Simulation summary

* CoBe2 (Cmmm, #65), hydrogen interstitial defect: r2SCAN binding energy Eb of one inserted H atom -0.54 eV, effective volume of one added hydrogen atom 3.4 Å^3, change in total magnetization of the cell upon insertion of one H atom 0.20 Bohr magnetons
* gadolinium pyrosilicate (P-1, #2): an estimate of Ce³⁺'s light (r2SCAN+U ΔSCF and a learned potential's force constants) estimated Stokes shift of the Ce³⁺ emission 0.36 eV, estimated FWHM of each of the two Ce³⁺ emission bands at 300 K 243 meV
* chalcopyrite CaGeN2: DD-r2SCANH with spin-orbit coupling difference between the lowest direct and fundamental band gaps (E_dir − Eg) in DD-r2SCANH 0.00 eV
* YScRh2Te2 (I-42d, #122): HSE06 theoretical electronic band gap 1.02 eV
* Mg4Ti15ReN20 (P4/m): r2SCAN enthalpy of formation -1.69 eV atom⁻¹
* MgAl3As3Te (Pmc2_1, #26): r2SCAN V/N 25.2 Å^3/atom
* Bi3SbS6 (Pmc2_1, #26): r2SCAN+rVV10 ρ 6.24 g/cc, signed distance to the hull of all other phases (positive above) 5 meV atom⁻¹, E_coh per atom 3.30 eV atom⁻¹
* Sr2Be(SO4)(OH)2F2 (C2): HSE06 minimum vertical separation between the two lowest conduction bands near the CBM (HSE06, up to 5 eV) 1.27 eV
* Na2ZrTeO6 (R3, #146): r2SCAN magnetic moment 0.00 μB per atom
* silver iodide(0001) (P-3m1, #164): r2SCAN+rVV10 surface energy 0.12 J/m²
* Ta8Si5 (C2/c, #15): PBEsol magnetic moment 0.00 μB per atom
* Hf2S3 (C2/m, #12): r2SCAN elastic shear modulus 55 GPa, elastic modulus 138 GPa
* Cu2Au5In (I4/mmm, #139): r2SCAN elastic shear modulus 26 GPa, elastic modulus 73 GPa
* Th2NS(10-11) (R-3m, #166): r2SCAN electron work function 2.83 eV
* lithium iridate (C2/c, #15): HSE06 theoretical direct gap Eg^dir 1.72 eV, theoretical fundamental gap including spin–orbit effects 1.55 eV [expt.: Li2IrO3 (C2/m): band gap 0.34 eV (optical conductivity onset)]
* TaNi6Be (Fm-3m, #225): r2SCAN (remark: the magnetic order is undecided) magnetic moment 0.07 μB per atom